1. Tl-2212 (Tl-2212): r²SCAN cell volume per atom 15 Å3/atom [experiment: volume = 14.52 Å³/atom (diffraction)]
2. delafossite CuFeO2 [R-3m]: r²SCAN (remark: the highest polar mode's) zone-center TO phonon frequency 616 cm⁻¹
3. tetragonal trinickel phosphide [I-4]: GGA-PBE magnetization M 0.0 μ_B/atom
4. BaAl4Se7 [Pc]: r²SCAN cell volume per atom 27 Å3/atom [experiment: volume = 25.32 Å³/atom (93 K, diffraction)]
5. Heusler Rh2CuSn: PBE0 cell volume per atom 14 Å3/atom [experiment: volume = 14.51 Å³/atom (diffraction)]
6. chalcopyrite zinc tin arsenide [I-42d]: BLYP longitudinal elastic wave velocity 4.06 km/s, speed of sound (shear) 2.40 km/s, T_Debye 258 K [experiment: transverse speed of sound = 2.49 km/s, Debye temperature = 271 K (chalcopyrite, calorimetric, 0 K value, low-temperature specific heat)]
7. hexagonal lanthanum bromide: DFT-LDA computed band gap Eg 3.1 eV [experiment: optical gap = 5.4 eV (10 K, synchrotron luminescence excitation spectra)]
8. ordoñezite (zinc antimonate), geometry optimized with r2SCAN: LC-ωPBE computed minimum direct band gap 8.34 eV [experiment: band gap = 3.38 eV (tri-rutile, single crystal, optical absorption)]
9. akermanite dicalcium magnesium disilicate: MS2 isotropic shear modulus 39.2 GPa, Young's modulus of a randomly oriented polycrystal 103 GPa, isotropic transverse contraction ratio 0.320, C11 156 GPa, C12 87.5 GPa, C13 53.8 GPa [experiment: C11 = 175 GPa (295 K, piezoelectric resonance), C13 = 66 GPa (295 K, piezoelectric resonance)]
10. CdI2-type hafnium ditelluride: HSEsol computed band gap Eg 0.0 eV
11. defect chalcopyrite CdIn2Te4 [I-4]: vdW-DF3-opt2 computed minimum direct band gap 0.68 eV [experiment: smallest direct gap = 1.25 eV]
12. monoclinic cobalt phosphorus trisulfide [C2/m]: revPBE+D3 longitudinal elastic wave velocity 5.13 km/s, speed of sound (shear) 2.94 km/s, T_Debye 356 K
13. chalcopyrite silver gallium selenide [I-42d]: optB86b-vdW cell volume per atom 25 Å3/atom [experiment: volume = 24.42 Å³/atom (diffraction)]
14. C-type lutetium oxide: revPBE lattice parameter along the a axis 10.514 Å [experiment: a = 10.37 Å (cubic)]
15. monoclinic SnGeS3 [P21/c]: HSE lattice parameter along the a axis 7.855 Å, lattice constant b 10.740 Å, lattice constant c 6.847 Å, β angle 105.64 degrees [experiment: b = 10.22, c = 6.873 Å (on the paper's own axes)]
16. orthorhombic lanthanum gallate: HSE E_f -2.8 eV/atom
17. orthorhombic NaBaP3O9 [P212121]: r2SCANh cell volume per atom 14 Å3/atom [experiment: volume = 14.02 Å³/atom (diffraction)]
18. monoclinic Bi2CdS4 [C2/m]: GGA-PBE E_f -0.4 eV/atom
19. C40 tantalum disilicide: GGA-PBEsol cell volume per atom 14 Å3/atom [experiment: volume = 14.47 Å³/atom (diffraction)]
20. hexagonal AlTi4N3 [P63/mmc]: r2SCANh isotropic shear modulus 168 GPa, Young's modulus of a randomly oriented polycrystal 403 GPa, isotropic transverse contraction ratio 0.196, C11 451 GPa, C12 115 GPa, C13 113 GPa [experiment: shear modulus = 127 GPa (polycrystal, under 1 vol% TiN), Young's modulus = 310 GPa (polycrystal, 295 K, ultrasonic pulse-echo), Poisson's ratio = 0.22]
21. orthorhombic EuBiW2O9 [Pnma]: r2SCAN+rVV10, corrected for spin-orbit coupling E_f -2.4 eV/atom
22. tetragonal Ta5Ge3 [I4/mcm]: AM05 cell volume per atom 16 Å3/atom
23. monoclinic Ag2MoI4O14 [C2/c]: RPBE (remark: it relaxed far from the starting structure) computed minimum direct band gap 2.31 eV
24. monoclinic KInSe2 [C2/c]: vdW-DF-cx cell volume per atom 32 Å3/atom [experiment: volume = 31.17 Å³/atom (diffraction)]
25. monoclinic AgAuTe4 [P2/c]: RPBE (remark: the same as without the splitting, since it is a metal in RPBE) maximum Gamma-point phonon wavenumber with the LO-TO correction 160 cm⁻¹
26. spinel cadmium indate: GGA-PBE cell volume per atom 14 Å3/atom [experiment: volume = 13.75 Å³/atom (diffraction)]
27. L10 TiRh: rVV10 spin moment at the Ti site 0.00 Bohr magnetons
28. Ta2AlC MAX phase [P63/mmc]: RPBE E_f -0.5 eV/atom
29. orthorhombic potassium triniobate [Cmcm]: PBE0 computed minimum direct band gap 5.12 eV
30. tetragonal ScAg2 [I4/mmm]: PBE+D3 cell volume per atom 18 Å3/atom
31. tetragonal TlSe [I4/mcm]: r²SCAN cohesion energy 2.68 eV/atom
32. orthorhombic MoPt [Pmma]: vdW-DF-cx lattice parameter along the a axis 4.464 Å, lattice constant b 2.725 Å, lattice constant c 4.921 Å [experiment: a = 4.475, b = 2.729, c = 4.914 Å (on the paper's own axes)]